At the HSE06 hybrid DFT level, Pb-site Tl in a sheet of PbZnSeTe (sublattice concentration 1/9) (remark: doubtful) shows a conduction band minimum below the vacuum level of 5.56 eV. According to MS0, Mn substituting for Nb in tetragonal YNbO4 (space group I41/a) (1 in 10) has a total magnetic moment per cell of 2 Bohr magnetons and a largest single-site spin moment (m_max) of 1.576 Bohr magnetons. According to DFT (PBEsol), Mg substituting for Mn (next to 4 Ge and 4 Mn) in inverse Heusler Mn2CoGe (space group F-43m) (1 in 16) (remark: doubtful) has a DOS within ~0.4 eV of EF of 0.703 states/eV per atom, a spin polarization near the Fermi level of 63.87 %, a total magnetic moment per cell of 25 Bohr magnetons and a largest single-site spin moment (m_max) of 2.782 Bohr magnetons. At the DFT-LDA level, a neutral Sb-on-As antisite defect in Ga4AsSb3 (space group P-4m2) (32-atom supercell, elemental reference states) (remark: doubtful: it includes the strain energy of another functional's geometry) shows a ΔEf of 0.11 eV. According to N12-SX, Si-site Zn in X1-Lu2SiO5 (sublattice concentration 1/4) has a theoretical maximum gap around the Fermi energy of 4.273 eV, a theoretical E_gap (HOMO-LUMO) of 0.489 eV, a total magnetic moment per cell of 2 Bohr magnetons and a largest single-site spin moment (m_max) of 0.564 Bohr magnetons. Experiment gives undoped Lu2SiO5 (C2/c) an optical gap of 6.6 eV (8 K). At the revTPSS level, a neutral Zr vacancy (3-fold site) in Zr3C2S (space group P63/mmc) (periodic cell with 48 atoms) shows a DOS within ~0.4 eV of EF of 0.209 states/eV per atom. At the r2SCAN meta-GGA level, Mg4In3Ga2 (space group C2/m) shows a theoretical energy band gap of 0.00 eV. At the HSE06 hybrid DFT level, the (10-11) surface of BaAl2Ti2O8 (space group P-3) (8.2 Å film) shows a surface energy σ of 0.78 J/m^2. According to r2SCAN meta-GGA, HfZrSe4 (space group Pc) has a harmonic mean of the directional hole effective masses of 0.307 m₀ and a mixing energy relative to ZrSe2 and HfSe2 in the Pca21 structure of 0.267 meV/atom. At the r2SCAN meta-GGA level, AlGa2S3 (space group Cm) (remark: doubtful: it includes the strain energy of another functional's geometry) shows a heat of formation of -0.85 eV/atom. At the MN15 level, a neutral Se vacancy (site 3 of 6) in MgCd3Zn2Se6 (space group P3m1) (48-atom cell) shows a theoretical maximum gap around the Fermi energy of 2.796 eV and a theoretical E_gap (HOMO-LUMO) of 2.796 eV. At the HSE06 hybrid DFT level, TiSiO4 (space group P21/c) shows a theoretical energy band gap of 3.25 eV. At the N12 level, the neutral O self-interstitial in MgH4O2Br2 (space group C2/m) (periodic cell with 27 atoms) shows a theoretical maximum gap around the Fermi energy of 3.137 eV and a theoretical E_gap (HOMO-LUMO) of 3.137 eV. At the DFT (PBEsol) level, the Mg2CuInS4 (100) surface (space group I-42m) (11.2 Å slab) shows a theoretical minimum direct band gap of 1.378 eV. At the HSE06 hybrid DFT level, the Pd5Sn (100) surface (space group C2/m) (16.5 Å slab) shows a DOS within ~0.2 eV of EF of 0.337 states/eV per atom. At the r²SCAN+SOC level, the W4Mo5 (110) surface (space group I4/mmm) (13.3 Å slab) shows a WF of 4.69 eV. According to r²SCAN+D3(BJ)-ATM, a neutral Sb-on-In antisite defect (site 1 of 3) in In5GaP4Sb2 (space group C222) (24-atom supercell, elemental reference states) has a ΔEf of 2.08 eV. According to TM, Sb10Se3 (space group R-3m) has a DOS within ~0.4 eV of EF of 0.158 states/eV per atom. According to SevenNet-0+D3(BJ) (machine-learned potential), Sr2Ag2ZrSe5 (space group C2/m) has a Debye temperature (elastic) of 201.8 K. According to DFT-LDA, the YRhZn (10-10) surface (space group P-62m) (18.3 Å slab) has a WF of 3.34 eV. At the HSE06 hybrid DFT level, Zr3Pt2AuAl3 (space group P31m) shows a DOS within ~0.4 eV of EF of 0.391 states/eV per atom. At the HSE06 hybrid DFT level, PuZnPd (space group Imma) (remark: doubtful: it includes the strain energy of another functional's geometry) shows a mixing energy relative to PuZn2 and PuPd2 in the Fd-3m structure of -167.5 meV/atom. At the r2SCAN meta-GGA level, N-site P (next to 3 Hf and 3 Mo) in HfZr2MoN4 (space group P3m1) (sublattice concentration 1/16) shows a unit cell dimension a of 3.147 Å, a c-axis length of 11.02 Å, a ⟨d⟩ from the doped site to its 6 NNs of 2.478 Å and an atomic volume change ΔΩ/Ω0 of 3.666 %. According to PBEsol+DMFT, Cr substituting for Mo in CaMo2O4 (space group Imma) (1 in 8) has a largest long-lived d-shell local moment in the paramagnetic state of 2.904 Bohr magnetons and a maximum instantaneous local moment of a d shell of 3.039 Bohr magnetons.